With vdW-DF-cx, we obtain for Sb3Te2S in P-3m1 a formation energy of -0.15 eV per atom. Calculations on cubic AlV2O4 in Fd-3m, no. 227 with r²SCAN yield a formation energy of -2.83 eV per atom. With r²SCAN, we obtain for orthorhombic SrO3 in Aea2, no. 41 a formation energy of -1.51 eV per atom. With r²SCAN, we obtain for chalcopyrite CuBS2 a formation energy of -0.45 eV per atom. When ZnO (P63mc) is measured, the formation enthalpy is -350 kJ/mol (wurtzite, 300 K). With HSEsol, we obtain for B4 ZnO a formation energy of -1.60 eV per atom. Calculations on monoclinic PdPtSi2 in P21/m, no. 11 with r²SCAN yield a formation energy of -0.61 eV per atom. Calculations on orthorhombic CaRhSn2 in Cmcm, no. 63 with r²SCAN yield a formation energy of -0.70 eV per atom. With r²SCAN+rVV10, we obtain for tetragonal In2BiSb in I-42d, no. 122 a formation energy of -0.12 eV per atom. With r²SCAN, we obtain for monoclinic LaTcN3 in C2/c, no. 15 a formation energy of -0.78 eV per atom. With r²SCAN+rVV10, we obtain for rhombohedral BaLa3Te4 in R-3m, no. 166 a formation energy of -1.90 eV per atom. In experiments on Al2Si2O7 (metakaolinite), the formation enthalpy is -792.7 kcal/mol (298 K). Calculations on Al2Si2O7 in C2/m with HSE yield a formation energy of -2.94 eV per atom. Measurements on Cu2GeS3 (Cc) find a formation enthalpy of -213.7 kJ/mol (298 K, EMF). Calculations on orthorhombic Cu2GeS3 in Imm2, no. 44 with r²SCAN yield a formation energy of -0.41 eV per atom. Calculations on orthorhombic ScInSn in Cmcm, no. 63 with r²SCAN yield a formation energy of -0.39 eV per atom. With r²SCAN, we obtain for Sc3TeSe3 in I4132 a formation energy of -1.77 eV per atom. With r²SCAN, we obtain for tetragonal CaHo2ZrN4 in I-4m2, no. 119 a formation energy of -1.81 eV per atom. With r²SCAN, we obtain for orthorhombic ErYAl2O6 in Pmc21, no. 26 a formation energy of -3.66 eV per atom. With r²SCAN, we obtain for tetragonal Fe4RhSi in P4/mmm, no. 123 a formation energy of -0.19 eV per atom. With r²SCAN, we obtain for Ti2VW in Fm-3m a formation energy of 0.03 eV per atom. Calculations on LiBa4Ag3 in Pmm2 with r²SCAN+rVV10 yield a formation energy of -0.16 eV per atom. In the lab, MnB2 (P6/mmm) shows a formation enthalpy of -94.2 kJ/mol (298 K). Calculations on AlB2-type MnB2 in P6/mmm, no. 191 with r²SCAN yield a formation energy of -0.34 eV per atom. With vdW-DF-cx, we obtain for monoclinic InSbTe4 in C2/m, no. 12 a formation energy of -0.07 eV per atom. With r²SCAN+U, we obtain for triclinic FeB2O4 in P-1, no. 2 a formation energy of -2.33 eV per atom. Calculations on kesterite Ag2ZnSiSe4 with r²SCANh yield a formation energy of -0.52 eV per atom. Calculations on tetragonal HfSiS in P4/nmm, no. 129 with r²SCAN+rVV10 yield a formation energy of -1.30 eV per atom. With r²SCAN, we obtain for cubic NiMn2Te4 in Fd-3m, no. 227 a formation energy of -0.38 eV per atom. When ScNi (Pm-3m) is measured, the formation enthalpy is -89.4 kJ/mol, or -0.4633 eV/atom (powder, direct synthesis calorimetry). Calculations on cubic ScNi in Pm-3m, no. 221 with r²SCAN yield a formation energy of -0.48 eV per atom. With HSE, we obtain for trigonal YSc2N3 in P-3m1, no. 164 a formation energy of -1.93 eV per atom. With r²SCAN, we obtain for L21 Pd2TiIn a formation energy of -0.62 eV per atom. Calculations on monoclinic La4MgMo2O12 in C2/m, no. 12 with r²SCAN+U yield a formation energy of -3.06 eV per atom. With r²SCAN+rVV10, we obtain for monoclinic NdScCl3 in C2/m, no. 12 a formation energy of -2.15 eV per atom. Calculations on monoclinic Rb2InTe2 in P21/c, no. 14 with r²SCAN+rVV10 yield a formation energy of -0.97 eV per atom. Calculations on tetragonal TiMo4 in I4/m, no. 87 with r²SCAN yield a formation energy of -0.12 eV per atom.